DFT results

Calculations on monoclinic ordered Ge$_{0.25}$Si$_{0.75}$ in C2/m, no. 12 (-0.75% uniaxial strain along [100]) with r²SCAN+rVV10 yield a theoretical E$_{g}$^dir of 1.046 eV.
Calculations on CuPt-ordered In$_{0.5}$Ga$_{0.5}$P (+0.5% uniaxial strain along [0001]) with GFN1-xTB (tight binding) yield a lowest optical phonon frequency at Γ (imaginary shown as negative) of 54.55 cm^-1.
With MACE-MPA-0 (machine-learned potential), we obtain for cubic Ni$_{2}$MnGa in Fm$\bar{3}$m, no. 225 a Hill shear modulus of 44.56 GPa, an E$_{Hill}$ of 122.3 GPa, an elastic stiffness coefficient c$_{11}$ of 167.4 GPa, an elastic stiffness coefficient c$_{12}$ of 155.1 GPa, an elastic stiffness coefficient c$_{44}$ of 120.7 GPa and a Poisson's ratio (Hill) of 0.372. Experiment gives Ni2MnGa (Fm-3m) a C11 of 136 GPa (L2_1), a C12 of 143 GPa (ultrasonic velocities at room temperature) and a C44 of 103 GPa (L2_1).
With PBEsol, we obtain for monoclinic ordered MgSi$_{0.5}$Ge$_{0.5}$N$_{2}$ in Pc, no. 7 (-0.75% biaxial strain in the (010) plane) a strain energy of 1.283 meV atom⁻¹ and an average in-plane normal stress (+ tensile, − compressive) of -2.394 GPa.
Calculations on PbCl2-type SnCl$_{2}$ with r²SCAN+rVV10 yield an electron band mass of 0.79 m₀.
With rSCAN, we obtain for In3P2As in P3m1 a reciprocal of the direction-averaged inverse hole effective mass of 0.114 m₀.
Calculations on orthorhombic TiSi in Cmmm, no. 65 (+1.6% biaxial strain in the (010) plane, other dimensions held) with PBEsol yield a lowest optical phonon frequency at Γ (imaginary shown as negative) of 141.7 cm^-1.
Calculations on SnZnS2 in Pm (+2% uniaxial strain along [100], other dimensions held) with rVV10 yield a strain energy of 0.806 meV atom⁻¹ and an axial stress under uniaxial loading (tensile positive) of 0.477 GPa.
Calculations on rhombohedral ordered Ge$_{0.5}$Sn$_{0.5}$C in R3m, no. 160 with PBEsol yield an atomic volume of 14.5 Å³/atom.
With rigid-ion Morse (force field), we obtain for CaSrZr2O6 in P4/mmm an atomic volume of 14.2 Å³/atom.
Calculations on trigonal ordered Mg$_{0.25}$Cd$_{0.75}$Se in P3m1, no. 156 with PBE yield an elastic stiffness coefficient c$_{33}$ of 73.15 GPa and an elastic stiffness coefficient c$_{44}$ of 12.92 GPa.
With PBE, we obtain for monoclinic CoAgCu$_{2}$ in C2/m, no. 12 (+1% biaxial strain in the (001) plane) a net magnetic moment μ of 0.40 μ_B/atom.
Calculations on cubic SrSnO$_{3}$ with MACE-MPA-0 (machine-learned potential) yield a bulk elastic modulus of 140 GPa.
With PBEsol, we obtain for orthorhombic InGaAlP$_{3}$ in Imm2, no. 44 (+2% biaxial strain in the (001) plane) a reciprocal of the direction-averaged inverse hole effective mass of 0.237 m₀, a strain energy of 5.922 meV atom⁻¹ and an average in-plane normal stress (+ tensile, − compressive) of 2.166 GPa.
With PET-OMat-S (machine-learned potential), we obtain for HgZnS2 in R3m (+2% biaxial strain in the (0001) plane) a lowest optical phonon frequency at Γ (imaginary shown as negative) of 41.09 cm^-1.
Calculations on trigonal VSbS$_{3}$ in P3m1, no. 156 with rev-vdW-DF2 yield a density of states within about 0.2 eV of the Fermi energy of 0.287 states/eV per atom, an electron spin polarization in an energy window around E$_{F}$ of 96.58 % and a max. atomic spin moment m$_{s}$ of 1.851 μ_B.
With r²SCAN, we obtain for rhombohedral Au$_{3}$PS$_{3}$ in R3c, no. 161 (on the lattice of Ag3PS3) a theoretical E$_{g}$^dir of 2.053 eV.
With r²SCAN+rVV10, we obtain for tetragonal FePd$_{3}$Cu$_{3}$Al in P$\bar{4}$m2, no. 115 (+2.4% biaxial strain in the (001) plane) a net magnetic moment μ of 0.49 μ_B/atom.
With PBE, we obtain for a sheet of GeSc2S4 (remark: doubtful) an E$_{vac}$ − E$_{CBM}$ of 5.97 eV.
With LDA, we obtain for trigonal In$_{3}$Al$_{3}$As$_{2}$Sb$_{4}$ in P3m1, no. 156 a theoretical bandgap energy of 0.00 eV.
Calculations on monoclinic ordered Sn$_{0.5}$Ge$_{0.5}$S$_{0.5}$Se$_{0.5}$ in Pm, no. 6 (-1.5% biaxial strain in the (001) plane) with rVV10 yield a reciprocal of the direction-averaged inverse hole effective mass of 0.273 m₀, a strain energy of 3.157 meV atom⁻¹ and an average in-plane normal stress (+ tensile, − compressive) of -1.333 GPa.
Calculations on trigonal GeC in P3m1, no. 156 (-4.5% biaxial strain in the (0001) plane) with SevenNet-l3i5+D3(BJ) (machine-learned potential) yield a strain energy of 77.16 meV atom⁻¹ and an average in-plane normal stress (+ tensile, − compressive) of -25.10 GPa.
With PBEsol, we obtain for Pd3NiGe4 in Pm (at 7.5 GPa) an atomic volume of 14.5 Å³/atom.
Calculations on spinel MgV$_{2}$O$_{4}$ with CHGNet 0.3.0 (machine-learned potential) (remark: not the ground state) yield a bulk elastic modulus of 104 GPa.
Calculations on orthorhombic Cr$_{2}$OSBr$_{2}$ in Pmm2, no. 25 with LDA yield an atomic volume of 19.1 Å³/atom.
With PBE, we obtain for tetragonal ordered HgSe$_{0.5}$Te$_{0.5}$ in P$\bar{4}$m2, no. 115 (-3% uniaxial strain along [001]) an atomic volume of 33.5 Å³/atom.
With PBE+D3(BJ), we obtain for orthorhombic SnF$_{2}$Br$_{2}$ in Cmmm, no. 65 (remark: doubtful) a reciprocal of the direction-averaged inverse hole effective mass of 3.923 m₀.
With r²SCAN, we obtain for orthorhombic TaNb$_{4}$CN$_{4}$ in Amm2, no. 38 (at 12 GPa) a unit-cell edge length a of 2.844 Å, a lattice constant b of 2.934 Å, a lattice constant c of 25.39 Å, a mass density of 9.726 g/cm3, an average nearest-neighbor distance ⟨d$_{NN}$⟩ of 2.201 Å and a shortest center-to-vertex distance in the N coordination polyhedron of 2.175 Å.
Calculations on Bi2RuFeO6 in R3 (+1.2% uniaxial strain along [0001]) with PBEsol yield a mean strain normal to the load axis of -0.262 %.
With MACE-MPA-0 (machine-learned potential), we obtain for monoclinic Cr$_{3}$CoAs$_{4}$ in P2/m, no. 10 an E$_{form}$ of -0.16 eV/atom.
With CHGNet 0.3.0 (machine-learned potential), we obtain for orthorhombic SrCo$_{2}$O$_{3}$ in Cmmm, no. 65 (+1.6% biaxial strain in the (010) plane, other dimensions held) (remark: doubtful: it relaxed to a cell whose proportions differ from the given one's by over 8%) a strain energy of 2.083 meV atom⁻¹ and an average in-plane normal stress (+ tensile, − compressive) of 1.241 GPa.
Calculations on FeBi2S4 in Pnma (at 3 GPa) with r²SCAN (remark: doubtful) yield a unit-cell edge length a of 11.17 Å, a lattice constant b of 3.701 Å, a lattice constant c of 13.55 Å, a mass density of 7.138 g/cm3, an average nearest-neighbor distance ⟨d$_{NN}$⟩ of 2.383 Å and an average first-shell bond length around the Bi site of 2.865 Å.